{"compound": "Cd2AsCl", "space_group": "R-3m", "system": "at 6 GPa", "method": "DFT-PBE", "cell parameter a [Å]": 4.018, "unit-cell parameter c [Å]": 18.93, "crystallographic density Dx [g/cm^3]": 6.308, "average nearest-neighbor distance [Å]": 2.752, "minimum first-shell coordination distance d_min of Cl [Å]": 2.927, "maximum first-shell bond length around chlorine [Å]": 2.927}
{"compound": "Ag3 Au1", "space_group": "Cmmm, no. 65", "system": "+1.5% uniaxial deformation along [001]", "method": "DFT-PBE", "cell parameter a [Å]": 5.884, "b-axis lattice constant [Å]": 8.251, "unit-cell parameter c [Å]": 2.951, "crystallographic density Dx [g/cm^3]": 12.06, "average nearest-neighbor distance [Å]": 2.932, "minimum first-shell coordination distance d_min of Ag [Å]": 2.932}
{"compound": "ThCr2Si2-type LaCo₂P₂", "method": "DFT-PBEsol", "cell parameter a [Å]": 3.676, "unit-cell parameter c [Å]": 11.38, "crystallographic density Dx [g/cm^3]": 6.888, "average nearest-neighbor distance [Å]": 2.366, "minimum first-shell coordination distance d_min of P [Å]": 2.187, "maximum first-shell bond length around phosphorus [Å]": 2.187, "lab value": "a = 3.815, c = 11.04 Å"}
{"compound": "TiFeGe", "space_group": "Ima2", "method": "DFT-PBE", "cell parameter a [Å]": 7.087, "b-axis lattice constant [Å]": 10.94, "unit-cell parameter c [Å]": 6.390}
{"compound": "Bi1 Na1 S2", "space_group": "I4₁/amd, no. 141", "system": "under biaxial strain of +2% in the (001) plane", "method": "DFT-PBEsol", "cell parameter a [Å]": 5.734, "unit-cell parameter c [Å]": 11.52, "crystallographic density Dx [g/cm^3]": 5.192, "average nearest-neighbor distance [Å]": 2.807, "minimum first-shell coordination distance d_min of Bi [Å]": 2.787, "maximum first-shell bond length around bismuth [Å]": 2.869}
{"compound": "PbZrO3", "space_group": "P4mm", "method": "DFT-PBE", "cell parameter a [Å]": 4.164, "unit-cell parameter c [Å]": 4.318, "crystallographic density Dx [g/cm^3]": 7.683, "average nearest-neighbor distance [Å]": 2.150, "minimum first-shell coordination distance d_min of O [Å]": 1.979, "maximum first-shell bond length around oxygen [Å]": 2.108, "lab value": "PbZrO3 (Pbam): density 8.3 g/cm³"}
{"compound": "TiCoGe2Si2", "space_group": "R3m", "method": "DFT-PBE", "cell parameter a [Å]": 3.713, "unit-cell parameter c [Å]": 23.60, "crystallographic density Dx [g/cm^3]": 5.448, "average nearest-neighbor distance [Å]": 2.399}
{"compound": "F1 N1 Pb1 Sn1", "system": "2D sheet", "method": "DFT-PBEsol", "cell parameter a [Å]": 3.585, "b-axis lattice constant [Å]": 4.158, "average nearest-neighbor distance [Å]": 2.281, "thickness t measured between outermost atomic centres [Å]": 2.511, "minimum first-shell coordination distance d_min of Pb [Å]": 2.388, "maximum first-shell bond length around lead [Å]": 2.411}
{"compound": "ordered Hf₀.₆Zr₀.₄O₂", "space_group": "R-3m, no. 166", "system": "under 4 GPa", "method": "DFT-PBEsol", "cell parameter a [Å]": 3.546, "unit-cell parameter c [Å]": 43.43, "crystallographic density Dx [g/cm^3]": 9.249, "average nearest-neighbor distance [Å]": 2.163, "minimum first-shell coordination distance d_min of O [Å]": 2.154, "maximum first-shell bond length around oxygen [Å]": 2.191}
{"compound": "HfTi3O8", "space_group": "Cmmm", "system": "+3% biaxial strain in the (100) plane", "method": "DFT-r2SCAN", "cell parameter a [Å]": 6.479, "b-axis lattice constant [Å]": 6.800, "unit-cell parameter c [Å]": 6.242, "crystallographic density Dx [g/cm^3]": 5.435, "average nearest-neighbor distance [Å]": 1.991, "minimum first-shell coordination distance d_min of Ti [Å]": 1.957}
{"compound": "ordered LiCd₀.₅Zn₀.₅P", "space_group": "R3m, no. 160", "system": "-3% uniaxial deformation along [1-100]", "method": "DFT-PBE", "cell parameter a [Å]": 4.115, "unit-cell parameter c [Å]": 20.77, "crystallographic density Dx [g/cm^3]": 4.074, "average nearest-neighbor distance [Å]": 2.506, "minimum first-shell coordination distance d_min of Li [Å]": 2.491, "maximum first-shell bond length around lithium [Å]": 2.971}
{"compound": "Ga1 O3 Sc1", "space_group": "P6₃/mmc, no. 194", "system": "under biaxial strain of +2.4% in the (11-20) plane", "method": "DFT-r2SCAN", "cell parameter a [Å]": 3.329, "unit-cell parameter c [Å]": 12.04, "crystallographic density Dx [g/cm^3]": 4.785, "average nearest-neighbor distance [Å]": 1.983, "minimum first-shell coordination distance d_min of Ga [Å]": 1.897, "maximum first-shell bond length around gallium [Å]": 1.991}
{"compound": "Na2Re2AsP", "space_group": "P4mm", "method": "DFT-PBE", "cell parameter a [Å]": 3.967, "unit-cell parameter c [Å]": 7.199, "crystallographic density Dx [g/cm^3]": 7.687, "average nearest-neighbor distance [Å]": 2.642, "minimum first-shell coordination distance d_min of As [Å]": 2.547, "maximum first-shell bond length around arsenic [Å]": 2.547}
{"compound": "Ni2 Pt1 Ru1 Si4", "space_group": "Pm, no. 6", "method": "DFT-PBE", "cell parameter a [Å]": 5.522, "b-axis lattice constant [Å]": 3.197, "unit-cell parameter c [Å]": 6.089, "crystallographic density Dx [g/cm^3]": 8.124, "average nearest-neighbor distance [Å]": 2.355, "β (conventional cell) [degrees]": 90.08}
{"compound": "Li2SrHfGe2", "space_group": "P-62m", "system": "-3.6% uniaxial strain along [11-20]", "method": "DFT-PBE", "cell parameter a [Å]": 6.894, "unit-cell parameter c [Å]": 8.970, "crystallographic density Dx [g/cm^3]": 5.862, "average nearest-neighbor distance [Å]": 2.740, "minimum first-shell coordination distance d_min of Li [Å]": 2.622, "maximum first-shell bond length around lithium [Å]": 2.860}
{"compound": "ordered SrZr₀.₂₅Ti₀.₇₅O₃", "space_group": "Pmmm, no. 47", "system": "under 2 GPa", "method": "DFT-r2SCAN", "cell parameter a [Å]": 3.979, "b-axis lattice constant [Å]": 5.589, "unit-cell parameter c [Å]": 11.18, "crystallographic density Dx [g/cm^3]": 5.191, "average nearest-neighbor distance [Å]": 2.105}